DFT-PBEsol run on B-ditantalum pentoxide, +2.25% biaxial strain in the (010) plane finished: calculated smallest direct gap = 3.121 eV [expt.: unstrained Ta2O5 (Amm2): band gap 4.0 eV (powder, diffuse reflectance)]
rev-vdW-DF2 run on hexagonal aluminum monophosphide [P6_3/mmc] finished: lowest optical phonon at the zone centre (negative if imaginary) = -124.7 cm⁻¹
DFT-PBE run on tetragonal K2HF [P4/mmm] (remark: doubtful) finished: mean electron effective mass = 0.75 electron masses
DFT-PBEsol run on trigonal ordered Ga0.5Al0.5N [P3m1], +1.5% biaxial strain in the (10-10) plane finished: energy relative to the unstrained cell = 5.828 meV/atom, mean in-plane stress, positive in tension = 5.713 GPa
DFT-r2SCAN run on tetragonal Zr2HfCN2 [I4mm], +0.8% biaxial strain in the (001) plane finished: density of states within about 0.2 eV of the Fermi level = 0.258 states/eV per atom
DFT-r2SCAN run on zinc-blende ZnS [F-43m], -2.4% uniaxial strain along [110] finished: energy relative to the unstrained cell = 3.839 meV/atom, uniaxial stress, positive in tension = -2.492 GPa
DFT-PBEsol run on zinc-blende hafnium(IV) carbide [F-43m], -1.5% uniaxial strain along [001] finished: volume = 15.8 Å³ per atom
DFT-PBEsol run on monoclinic silicon(IV) oxide [C2/c], -2.25% biaxial strain in the (001) plane finished: calculated band gap = 6.09 eV [expt.: unstrained SiO2 (amorphous, fused silica): band gap 9.0 eV (298 K)]
rev-vdW-DF2 run on trigonal elemental selenium [P3_221], -1.5% uniaxial strain along [11-20] (remark: doubtful: it relaxed to a cell whose proportions differ from the given one's by over 8%) finished: volume = 25.0 Å³ per atom [expt.: unstrained Se (P3221): volume 27.10 Å³/atom (diffraction)]
CHGNet 0.3.0 (machine-learned potential) run on rhombohedral Pd3Ru4 [R3], at 10 GPa finished: volume = 14.1 Å³ per atom
DFT-PBE run on cubic red copper oxide [Pn-3m], +1.2% biaxial strain in the (111) plane finished: lowest optical phonon at the zone centre (negative if imaginary) = 68.71 cm⁻¹
DFT-PBEsol run on orthorhombic CrCuK4S4 [I222], +1% biaxial strain in the (001) plane finished: net magnetic moment = 0.30 μB per atom
DFT-PBE run on RbKHgO2 [I4mm], -1.2% uniaxial strain along [001] finished: mean transverse strain = 0.482 %
MACE-MPA-0+D3(BJ) (machine-learned potential) run on rhombohedral ordered Mg0.25Cd0.25Zn0.5O [R3m] finished: volume = 13.1 Å³ per atom
DFT (LDA) run on tetragonal ordered Sn0.5Si0.5O2 [I4_1md] finished: volume = 9.9 Å³ per atom
DFT-r2SCAN run on orthorhombic ordered Ga0.5Al0.5P [Pmc2_1] finished: formation energy = -0.62 eV per atom
DFT-PBE run on tetragonal ordered Ba0.5Ca0.5F2 [P4/mmm], +1% biaxial strain in the (001) plane finished: mean electron effective mass = 0.60 electron masses
HSEsol run on germanium carbide, two-dimensional (2D) nanosheet, +0.8% uniaxial strain along a shortest lattice vector finished: ionization potential = 5.36 eV
PET-OMat-S (machine-learned potential) run on vacancy-ordered double perovskite PdCs2I6 finished: formation energy = -0.95 eV per atom
DFT-PBEsol run on orthorhombic NbIr2TiO8 [Imm2] (remark: doubtful) finished: density of states within about 0.4 eV of the Fermi level = 0.320 states/eV per atom
MACE-MPA-0 (machine-learned potential) run on orthorhombic Ni6CoMn [Pmm2] finished: lowest optical phonon at the zone centre (negative if imaginary) = 126.8 cm⁻¹
WC run on orthorhombic GaFe2O4 [Imma], +1% biaxial strain in the (100) plane finished: net magnetic moment = 0.07 μB per atom [expt.: unstrained GaFe2O4 (spinel, Fd-3m): saturation moment per atom 0.667 μB (slowly cooled)]
DFT (LDA) run on monoclinic HfSiN2O [Cc] (remark: doubtful) finished: hole mass (harmonic mean over directions) = 1.843 m_e
DFT-PBEsol run on cubic scandium(III) nitride, +2.4% biaxial strain in the (001) plane finished: density = 4.222 g/cm³, mean distance to the nearest neighbour = 2.211 Å, shortest distance from Sc to its first shell of neighbours = 2.211 Å, longest distance from Sc to its first shell of neighbours = 2.290 Å, strain normal to the (001) plane = -1.132 % [expt.: unstrained ScN (cubic, Fm-3m): density 4.21 g/cm³ (theoretical density)]